Computed values

Within SevenNet-l3i5 (machine-learned potential), ordered In0.25Al0.5Ga0.25As0.75Sb0.25 in #1 is found to have a volume of 26.9 Å³/atom.
In the lab, unstrained HfCl4 (P2/c) shows a volume of 27.35 Å³/atom (diffraction). HfCl4 in #13 (+1% uniaxial strain along [100]) was studied in LDA, where its volume equals 23.4 Å³/atom.
Measurements on CsCl (Pm-3m) find a volume of 34.84 Å³/atom (diffraction). alpha-CsCl was studied in PBE+D3(BJ), where its volume equals 35.3 Å³/atom.
Experiment gives Yb2Ti2O7 (Fd-3m) a volume of 11.48 Å³/atom (293 K, diffraction). Within MACE-MPA-0 (machine-learned potential), Yb2Ti2O7 in Fd-3m is found to have a volume of 12.1 Å³/atom.
Within PBE, RuPtGeSi in #4 (-0.75% biaxial strain in the (010) plane) is found to have a volume of 14.3 Å³/atom.
Within PET-OMat-S (machine-learned potential), RuNi3Si4 in #6 is found to have a volume of 12.5 Å³/atom.
Within LDA, ordered Ge0.5Sn0.5N in #166 (at 7.5 GPa) is found to have a volume of 12.0 Å³/atom.
PdIn in #221 (-1% uniaxial strain along [110]) was studied in PBEsol, where its volume equals 17.0 Å³/atom.
Within rev-vdW-DF2, MgSnSSe in #187 is found to have a volume of 31.2 Å³/atom.
Within PBEsol, InBi5 in #189 is found to have a volume of 29.5 Å³/atom.
Within PBE, Sr2SnTiO6 in #87 is found to have a volume of 13.2 Å³/atom.
ZrNb in #65 was studied in r2SCAN, where its volume equals 20.2 Å³/atom.
Within PBEsol, FeNiB in #69 is found to have a volume of 8.6 Å³/atom.
As measured, TiN (Fm-3m) has a volume of 9.49 Å³/atom (diffraction). δ-TiN was studied in rev-vdW-DF2, where its volume equals 9.5 Å³/atom.
Within PBE, TiNb7 in #10 is found to have a volume of 17.9 Å³/atom.
AlP in #194 was studied in PET-MAD-S 1.6 (machine-learned potential), where its volume equals 19.5 Å³/atom.
CsSrCl3 in Cmcm (+1.5% biaxial strain in the (100) plane) was studied in SevenNet-l3i5+D3(BJ) (machine-learned potential), where its volume equals 34.7 Å³/atom.
MgNiO2 in #156 was studied in PBE, where its volume equals 9.5 Å³/atom.
Within PBEsol, Y3SiF5 in P-62m is found to have a volume of 17.1 Å³/atom.
As measured, MnGeO3 (Pbca) at ambient pressure has a volume of 12.07 Å³/atom (diffraction). Within SevenNet-l3i5 (machine-learned potential), ilmenite-type MnGeO3 in R-3 (at 20 GPa) is found to have a volume of 9.9 Å³/atom.
ordered Sn0.5Si0.5O2 in #65 (+3% biaxial strain in the (001) plane) was studied in rigid-ion Morse (force field), where its volume equals 10.5 Å³/atom.
Nb2MoRu3Si3 in #38 was studied in PET-OMAD-S (machine-learned potential), where its volume equals 14.2 Å³/atom.
As measured, HfO2 (Fm-3m) has a volume of 11.15 Å³/atom (diffraction). Within LDA, c-HfO2 is found to have a volume of 10.4 Å³/atom.
In the lab, MnTe (P63/mmc) shows a volume of 24.89 Å³/atom (diffraction). NiAs-type MnTe was studied in PET-OMat-S (machine-learned potential) (remark: not the ground state), where its volume equals 23.2 Å³/atom.
Within EAM (force field), CoPt2Ni in #65 is found to have a volume of 12.8 Å³/atom.
Within r2SCAN, NbW2VSi5 in #8 is found to have a volume of 14.0 Å³/atom.
Sn3Sb4 in P63/m (at 3 GPa) was studied in MACE-MPA-0 (machine-learned potential), where its volume equals 26.2 Å³/atom.
Al3Ga2P3Sb2 in R3m was studied in r2SCAN, where its volume equals 23.7 Å³/atom.
Within PET-OMAD-S (machine-learned potential), InGaNSb in #26 (-1% uniaxial strain along [001]) is found to have a volume of 20.8 Å³/atom.
As measured, Sn (Fd-3m) has a volume of 34.19 Å³/atom (diffraction). α-Sn in #227 was studied in SCAN, where its volume equals 34.9 Å³/atom.
As measured, GaP (F-43m) has a volume of 20.24 Å³/atom (diffraction). Within LDA, zinc-blende GaP in F-43m is found to have a volume of 19.6 Å³/atom.
Within SevenNet-l3i5+D3(BJ) (machine-learned potential), CsInCl4 in P42/nmc (at 8 GPa) is found to have a volume of 27.4 Å³/atom.